First-principles data

Mo3S6Se2Sn (P3m1), neutral missing sulfur atom (site 6 of 6), 36-atom supercell, elemental reference states | rVV10 | ΔE_f: 3.32 eV
Fe5Ge (iron germanide) (P-3m1), (11-20) surface, film 8.0 angstroms in thickness | vdW-DF-cx | density of states N(E) averaged over approximately E_F ± 0.2 eV: 0.966 states/eV per atom | spin polarization near E_F: -26.75 % | largest atomic spin magnetic moment: 2.543 μ_B
CdMgS2Se4Zn4 (P1) | DFT (LDA) (remark: doubtful: it includes the strain energy of another functional's geometry) | formation energy from the elements: -0.78 eV/atom
(100)-oriented CuOSeY surface (P4/nmm), film 9.6 angstroms in thickness | mBEEF | VBM depth below vacuum: 3.85 eV
Ag2CuIn (C2/m) | BLYP | density of states N(E) averaged over approximately E_F ± 0.4 eV: 0.300 states/eV per atom
(110)-oriented intermetallic Co4Pt3Pd2Ni surface (P4/mmm), film 3.8 angstroms in thickness | MACE-MPA-0 (machine-learned potential) | surface formation energy: 1.87 J m⁻²
BaAu6Ge (R-3m), (11-20) surface, 10.2 Å film | TM | theoretical VBM–CBM gap: 0.00 eV
intermetallic V3Co (Pm-3n), iridium substituting for vanadium, 1 out of 24 | DFT (r2SCAN) | lattice parameter a: 4.620 Å | average bond length at the dopant site (14 nearest neighbors): 2.699 Å | relative change in volume per atom: 0.256 %
(10-10)-oriented intermetallic YSc2Pd4In surface (R-3m), film 5.4 angstroms in thickness | DFT (r2SCAN) | density of states N(E) averaged over approximately E_F ± 0.2 eV: 0.672 states/eV per atom
FrK2H3 (francium potassium hydride) (P-3m1) | PET-MAD-S 1.6+D3(BJ) (machine-learned potential) | polycrystalline shear modulus in the Voigt-Reuss-Hill approximation: 10.44 GPa | Hill-averaged Young's modulus: 25.57 GPa | elastic constant C11: 28.88 GPa | elastic constant C12: 8.21 GPa | elastic constant C13: 9.92 GPa | elastic constant C33: 25.19 GPa
Na4CdAs2 (sodium cadmium arsenide) (R-3m), neutral missing sodium atom (10-fold site), supercell of 28 atoms | DFT (r2SCAN) | average outward breathing displacement of the defect's nearest neighbours: -0.114 Å | maximum host-atom displacement: 0.422 Å
NaTl2CrCl6 (sodium thallium chromium chloride) (P-3m1), (10-10) surface, film 17.9 angstroms in thickness | PBEsol+DMFT | long-time d-shell moment in the paramagnet (maximum over sites): 3.053 μ_B | maximum instantaneous local moment of a d shell: 3.213 μ_B
S3Se5Sn3V (Pm) | HSE06+D3(BJ) (remark: doubtful: the run may have ended in a false, metastable or unconverged electronic or spin state) | density of states N(E) averaged over approximately E_F ± 0.4 eV: 0.140 states/eV per atom | spin polarization near E_F: 64.82 % | largest atomic spin magnetic moment: 1.511 μ_B
MgAs4 (magnesium arsenide) (P21/c) | DFT (r2SCAN) | atomic volume: 23.4 Å³/atom; vs lab value: MgAs4 (P41212): volume 22.91 Å³/atom (diffraction)
intermetallic Zr3Sc5Pb8 (Cm) | optB86b-vdW (remark: doubtful: it includes the strain energy of another functional's geometry) | formation energy from the elements: -0.26 eV/atom
intermetallic HfV6Ga6 (Immm), neutral missing vanadium atom (site 1 of 2), supercell of 26 atoms | DFT (PBEsol) | density of states N(E) averaged over approximately E_F ± 0.4 eV: 0.871 states/eV per atom
As3La8NS3 (R-3m) | PET-OMat-S (machine-learned potential) | elastic constant C44: 48.27 GPa | ω_max(Γ) of the simulation cell: 255.5 1/cm | ν (Hill average): 0.261 | longitudinal sound velocity v_l (polycrystalline): 4.419 km s⁻¹ | v_t (polycrystal): 2.513 km s⁻¹ | Debye temperature from elastic wave velocities: 273.1 K
(11-20)-oriented intermetallic Co3Ni surface (R-3m), film 6.1 angstroms in thickness | DFT (PBEsol) | density of states N(E) averaged over approximately E_F ± 0.2 eV: 1.212 states/eV per atom | spin polarization near E_F: -68.87 % | largest atomic spin magnetic moment: 1.902 μ_B
Bi2SSb2Te5 (Cm), 2D slab, thickness of 2 layers | r2SCAN+D3(BJ) | mean nearest-neighbour distance: 2.943 Å | vertical distance between the top and bottom atoms: 17.85 Å | mean interlayer d-spacing: 10.38 Å
(10-10)-oriented Mg2SeTe surface (R-3m), film 10.4 angstroms in thickness | DFT (r2SCAN) | theoretical minimum direct energy gap: 0.799 eV
SnHgMg2S3Te (Imm2) | PET-OMat-S (machine-learned potential) | bulk modulus B: 42 GPa
stannite-type Cu2GeS4Zn | hybrid DFT (HSE06) | theoretical maximum gap around the Fermi energy: 1.713 eV | theoretical energy gap between occupied and unoccupied states: 1.713 eV; vs lab value: band gap 2.25 eV (stannite, 300 K, direct)
MnHgTe2 (R-3m), In substituting for Hg, 1 in 7 | SOGGA | density of states N(E) averaged over approximately E_F ± 0.4 eV: 0.508 states/eV per atom | spin polarization near E_F: 3.82 % | total spin moment m_s of the cell: 23.21 μ_B | largest atomic spin magnetic moment: 3.331 μ_B
ferroelectric LiNbO3 (R3c), Bi substituting for Nb, 1 in 8 | r2SCAN+D3(BJ) | substitutional energy: 7.35 eV